Calculated properties

TaZrC2 (#123) by PET-OMAD-S (machine-learned potential) → Hill-averaged shear modulus GH 161.6 GPa, isotropic Young's modulus in the Voigt–Reuss–Hill (VRH) scheme 402.0 GPa, frequency of the highest optical mode at Γ in the computed cell 635.9 cm⁻¹, mixing enthalpy with respect to Fm-3m ZrC and Fm-3m TaC -39.33 meV/atom, Poisson's ratio (Voigt–Reuss–Hill average) 0.244, aggregate compressional wave velocity VP 6.738 km/s
O3-RhNaO2 (#166) by PET-OMAD-S (machine-learned potential) → Hill-averaged shear modulus GH 67.48 GPa, isotropic Young's modulus in the Voigt–Reuss–Hill (VRH) scheme 171.4 GPa, elastic stiffness c11 270.6 GPa, elastic stiffness c12 98.14 GPa, elastic stiffness c13 70.76 GPa, elastic stiffness c33 152.0 GPa
antifluorite Na2Se by PBEsol → Hill-averaged shear modulus GH 15.24 GPa, isotropic Young's modulus in the Voigt–Reuss–Hill (VRH) scheme 38.06 GPa, elastic stiffness c11 45.87 GPa, elastic stiffness c12 14.95 GPa, elastic stiffness c44 15.09 GPa
CdZnSe2 (P3m1) by PET-OMAD-S (machine-learned potential) → Hill-averaged shear modulus GH 19.68 GPa, isotropic Young's modulus in the Voigt–Reuss–Hill (VRH) scheme 52.79 GPa, elastic stiffness c11 79.94 GPa, elastic stiffness c12 43.51 GPa, elastic stiffness c13 37.82 GPa, elastic stiffness c33 100.9 GPa
ordered Ta0.5Nb0.5W (#216) by PET-OMAD-S (machine-learned potential) → Hill-averaged shear modulus GH 67.29 GPa, isotropic Young's modulus in the Voigt–Reuss–Hill (VRH) scheme 183.6 GPa, elastic stiffness c11 318.7 GPa, elastic stiffness c12 179.3 GPa, elastic stiffness c44 65.73 GPa, Poisson's ratio (Voigt–Reuss–Hill average) 0.364
hcp Ti by PET-OMAD-S (machine-learned potential) → Hill-averaged shear modulus GH 47.73 GPa, isotropic Young's modulus in the Voigt–Reuss–Hill (VRH) scheme 124.9 GPa, elastic stiffness c11 174.6 GPa, elastic stiffness c12 79.09 GPa, elastic stiffness c13 68.95 GPa, elastic stiffness c33 195.8 GPa [measured: shear modulus = 44 GPa (alpha, hcp, commercially pure), Young's modulus = 110 GPa (approximate), C11 = 160 GPa (experimental value quoted from Landolt-Börnstein), C12 = 90 GPa (single crystal), C13 = 69 GPa (hcp), C33 = 180.7 GPa (single crystal, 300 K)]
wurtzite BeS (P63mc) by PET-OMAD-S (machine-learned potential) → Hill-averaged shear modulus GH 63.64 GPa, isotropic Young's modulus in the Voigt–Reuss–Hill (VRH) scheme 155.2 GPa, elastic stiffness c11 183.1 GPa, elastic stiffness c12 54.13 GPa, elastic stiffness c13 34.84 GPa, elastic stiffness c33 214.6 GPa
Rh3LiNa2O6 (#12) by PBEsol → Hill-averaged shear modulus GH 65.18 GPa, isotropic Young's modulus in the Voigt–Reuss–Hill (VRH) scheme 167.3 GPa, frequency of the highest optical mode at Γ in the computed cell 557.6 cm⁻¹, mixing enthalpy with respect to R-3m NaRhO2 and R-3m LiRhO2 14.66 meV/atom, Poisson's ratio (Voigt–Reuss–Hill average) 0.283, aggregate compressional wave velocity VP 5.924 km/s
cubic ZnS, +1.5% uniaxial strain parallel to [111] by PBEsol → Hill-averaged shear modulus GH 34.58 GPa, isotropic Young's modulus in the Voigt–Reuss–Hill (VRH) scheme 90.15 GPa, energy relative to the unstrained structure 1.202 meV/atom, Poisson's ratio (Voigt–Reuss–Hill average) 0.304, aggregate compressional wave velocity VP 5.413 km/s [measured: unstrained ZnS (F-43m): Young's modulus = 73.8 GPa (multispectral grade, hot isostatically pressed); unstrained ZnS (sphalerite, F-43m): shear modulus = 32.3 GPa (isotropic polycrystal average), Poisson's ratio = 0.29 (CVD material), longitudinal speed of sound = 5.38 km/s]
ZrHf2CN2 (#164) by PET-OMat-S (machine-learned potential) → Hill-averaged shear modulus GH 149.9 GPa, isotropic Young's modulus in the Voigt–Reuss–Hill (VRH) scheme 372.4 GPa, elastic stiffness c11 437.5 GPa, elastic stiffness c12 133.7 GPa, elastic stiffness c13 153.9 GPa, elastic stiffness c33 406.2 GPa
rock salt CdO by PET-OMAD-S (machine-learned potential) → Hill-averaged shear modulus GH 48.96 GPa, isotropic Young's modulus in the Voigt–Reuss–Hill (VRH) scheme 131.4 GPa, elastic stiffness c11 205.5 GPa, elastic stiffness c12 104.8 GPa, elastic stiffness c44 48.08 GPa, Poisson's ratio (Voigt–Reuss–Hill average) 0.342
trigonal Bi2Mg3 by PBEsol → Hill-averaged shear modulus GH 15.50 GPa, isotropic Young's modulus in the Voigt–Reuss–Hill (VRH) scheme 41.22 GPa, elastic stiffness c11 64.03 GPa, elastic stiffness c12 35.65 GPa, elastic stiffness c13 22.68 GPa, elastic stiffness c33 72.89 GPa [measured: shear modulus = 13.4 GPa (resonant ultrasound spectroscopy), Young's modulus = 36 GPa (by resonant ultrasound spectroscopy)]
ordered W0.25Mo0.75 (#10) by EAM (force field) → Hill-averaged shear modulus GH 132.5 GPa, isotropic Young's modulus in the Voigt–Reuss–Hill (VRH) scheme 344.8 GPa, Poisson's ratio (Voigt–Reuss–Hill average) 0.301, aggregate compressional wave velocity VP 6.118 km/s, S-wave velocity of the polycrystalline material 3.265 km/s, θD from the mean sound velocity 433.2 K
rock salt LiBr (#225), at 5 GPa by PBEsol → Hill-averaged shear modulus GH 29.29 GPa, isotropic Young's modulus in the Voigt–Reuss–Hill (VRH) scheme 73.39 GPa, elastic stiffness c11 96.95 GPa, elastic stiffness c12 25.75 GPa, elastic stiffness c44 25.70 GPa [measured: LiBr (Fm-3m) at ambient pressure: C11 = 39.4 GPa (300 K), C12 = 18.9 GPa (300 K); LiBr (NaCl structure, Fm-3m) at ambient pressure: shear modulus = 15.02 GPa (polycrystal, 298 K, Voigt-Reuss-Hill average of single-crystal constants, from single-crystal elastic constants), Young's modulus = 37.67 GPa (polycrystal, 298 K, Voigt-Reuss-Hill average of single-crystal constants, from single-crystal elastic constants); LiBr (rock salt, Fm-3m) at ambient pressure: C44 = 19.1 GPa (single crystal)]
2H-SnS2 (P-3m1), +0.5% biaxial strain in the (0001) plane by PBE+D3(BJ) → Hill-averaged shear modulus GH 23.21 GPa, isotropic Young's modulus in the Voigt–Reuss–Hill (VRH) scheme 57.21 GPa, elastic stiffness c11 122.8 GPa, elastic stiffness c12 31.70 GPa, elastic stiffness c13 14.41 GPa
TiSiO4 (#216) by PET-OMAD-S (machine-learned potential) → Hill-averaged shear modulus GH 24.21 GPa, isotropic Young's modulus in the Voigt–Reuss–Hill (VRH) scheme 67.76 GPa, Poisson's ratio (Voigt–Reuss–Hill average) 0.399, aggregate compressional wave velocity VP 8.759 km/s, S-wave velocity of the polycrystalline material 3.584 km/s, θD from the mean sound velocity 441.0 K
B2 MgAu (Pm-3m) by PET-OMat-S (machine-learned potential) → Hill-averaged shear modulus GH 32.49 GPa, isotropic Young's modulus in the Voigt–Reuss–Hill (VRH) scheme 85.94 GPa, elastic stiffness c11 104.8 GPa, elastic stiffness c12 68.62 GPa, elastic stiffness c44 48.05 GPa, Poisson's ratio (Voigt–Reuss–Hill average) 0.323
rock salt CsF by PBE → Hill-averaged shear modulus GH 9.54 GPa, isotropic Young's modulus in the Voigt–Reuss–Hill (VRH) scheme 24.84 GPa, elastic stiffness c11 37.55 GPa, elastic stiffness c12 12.61 GPa, elastic stiffness c44 7.96 GPa [measured: shear modulus = 9.61 GPa (NaCl structure, polycrystal, 298 K, Voigt-Reuss-Hill average of single-crystal constants, from single-crystal elastic constants), Young's modulus = 25.41 GPa (NaCl structure, polycrystal, 298 K, Voigt-Reuss-Hill average of single-crystal constants, from single-crystal elastic constants), C11 = 44.06 GPa (NaCl structure, single crystal, 298 K, adiabatic, ultrasonic), C12 = 13.8 GPa (NaCl structure), C44 = 7.58 GPa (rocksalt)]
magnesite (MgCO3) (#167) by PET-OMAD-S (machine-learned potential) → Hill-averaged shear modulus GH 72.44 GPa, isotropic Young's modulus in the Voigt–Reuss–Hill (VRH) scheme 178.3 GPa, elastic stiffness c11 263.7 GPa, elastic stiffness c12 67.40 GPa, elastic stiffness c13 51.32 GPa, elastic stiffness c33 158.2 GPa [measured: shear modulus = 67.93 GPa (calcite type, 298 K, Hill average from measured single-crystal stiffnesses, ultrasonic pulse), Young's modulus = 169.7 GPa (magnesite), C11 = 259 GPa (ultrasonic), C12 = 75.6 GPa (ultrasonic), C13 = 58.8 GPa (magnesite), C33 = 153.7 GPa (Brillouin spectroscopy)]
orthorhombic CaCl2 (#58) by PBE → Hill-averaged shear modulus GH 12.11 GPa, isotropic Young's modulus in the Voigt–Reuss–Hill (VRH) scheme 30.80 GPa, Poisson's ratio (Voigt–Reuss–Hill average) 0.271, aggregate compressional wave velocity VP 4.266 km/s, S-wave velocity of the polycrystalline material 2.390 km/s
In3PAsSb (#44) by PBEsol → Hill-averaged shear modulus GH 24.89 GPa, isotropic Young's modulus in the Voigt–Reuss–Hill (VRH) scheme 64.66 GPa, Poisson's ratio (Voigt–Reuss–Hill average) 0.299, theoretical Vickers hardness (Hv, empirical model) 3.758 GPa, aggregate compressional wave velocity VP 4.005 km/s, S-wave velocity of the polycrystalline material 2.144 km/s
TiMg2SiO6 (#146) by PBEsol → Hill-averaged shear modulus GH 102.0 GPa, isotropic Young's modulus in the Voigt–Reuss–Hill (VRH) scheme 258.6 GPa, frequency of the highest optical mode at Γ in the computed cell 719.1 cm⁻¹, mixing enthalpy with respect to R-3 MgTiO3 and R-3 MgSiO3 28.15 meV/atom, Poisson's ratio (Voigt–Reuss–Hill average) 0.268, aggregate compressional wave velocity VP 9.133 km/s
SnGeSi4 (#119) by PET-OMAD-S (machine-learned potential) → Hill-averaged shear modulus GH 37.25 GPa, isotropic Young's modulus in the Voigt–Reuss–Hill (VRH) scheme 95.64 GPa, elastic stiffness c11 131.5 GPa, elastic stiffness c12 35.20 GPa, elastic stiffness c13 55.20 GPa, elastic stiffness c33 108.8 GPa
AlGa2P3 (#119) by PET-OMAD-S (machine-learned potential) → Hill-averaged shear modulus GH 43.74 GPa, isotropic Young's modulus in the Voigt–Reuss–Hill (VRH) scheme 110.9 GPa, elastic stiffness c11 146.8 GPa, elastic stiffness c12 31.81 GPa, elastic stiffness c13 60.11 GPa, elastic stiffness c33 119.4 GPa
Zn2BeSe3 (#119) by PBEsol → Hill-averaged shear modulus GH 34.16 GPa, isotropic Young's modulus in the Voigt–Reuss–Hill (VRH) scheme 88.04 GPa, elastic stiffness c11 121.0 GPa, elastic stiffness c12 31.03 GPa, elastic stiffness c13 54.77 GPa
gamma-MoC (P-6m2) by PET-OMAD-S (machine-learned potential) → Hill-averaged shear modulus GH 212.0 GPa, isotropic Young's modulus in the Voigt–Reuss–Hill (VRH) scheme 522.1 GPa, elastic stiffness c11 562.1 GPa, elastic stiffness c12 166.4 GPa, elastic stiffness c13 181.8 GPa, elastic stiffness c33 757.9 GPa
RbO3I (#160) by PET-OMAD-S (machine-learned potential) → Hill-averaged shear modulus GH 17.87 GPa, isotropic Young's modulus in the Voigt–Reuss–Hill (VRH) scheme 43.20 GPa, elastic stiffness c11 54.76 GPa, elastic stiffness c12 14.27 GPa, elastic stiffness c13 11.28 GPa, elastic stiffness c33 41.74 GPa
rock salt NaI by PBE → Hill-averaged shear modulus GH 8.45 GPa, isotropic Young's modulus in the Voigt–Reuss–Hill (VRH) scheme 21.43 GPa, elastic stiffness c11 30.35 GPa, elastic stiffness c12 7.96 GPa, elastic stiffness c44 6.99 GPa, Poisson's ratio (Voigt–Reuss–Hill average) 0.268 [measured: shear modulus = 8.4 GPa, Young's modulus = 21.85 GPa (NaCl structure, polycrystal, 298 K, Voigt-Reuss-Hill average of single-crystal constants, from single-crystal elastic constants), C11 = 30.25 GPa (NaCl structure, single crystal, 298 K, adiabatic, ultrasonic), C12 = 9 GPa (single crystal), C44 = 7.37 GPa (single crystal, 293 K, ultrasonic), Poisson's ratio = 0.28]
MoWC (#119) by PET-OMAD-S (machine-learned potential) → Hill-averaged shear modulus GH 136.5 GPa, isotropic Young's modulus in the Voigt–Reuss–Hill (VRH) scheme 353.3 GPa, elastic stiffness c11 597.8 GPa, elastic stiffness c12 139.8 GPa, elastic stiffness c13 186.3 GPa, elastic stiffness c33 385.9 GPa
AlBAs2 (#115) by PET-OMAD-S (machine-learned potential) → Hill-averaged shear modulus GH 52.26 GPa, isotropic Young's modulus in the Voigt–Reuss–Hill (VRH) scheme 131.5 GPa, elastic stiffness c11 165.3 GPa, elastic stiffness c12 34.56 GPa, elastic stiffness c13 63.06 GPa, elastic stiffness c33 168.3 GPa
LiZnGe (P63mc) by MACE-MPA-0 (machine-learned potential) → Hill-averaged shear modulus GH 16.73 GPa, isotropic Young's modulus in the Voigt–Reuss–Hill (VRH) scheme 44.89 GPa, elastic stiffness c11 102.6 GPa, elastic stiffness c12 49.82 GPa, elastic stiffness c13 38.69 GPa, elastic stiffness c33 38.98 GPa
AlBP2 (P3m1), +1.5% uniaxial strain along [1-100] by PBEsol → Hill-averaged shear modulus GH 70.71 GPa, isotropic Young's modulus in the Voigt–Reuss–Hill (VRH) scheme 173.1 GPa, energy relative to the unstrained structure 1.978 meV/atom, stress along the uniaxial loading direction (positive for tension) 2.682 GPa, Poisson's ratio (Voigt–Reuss–Hill average) 0.224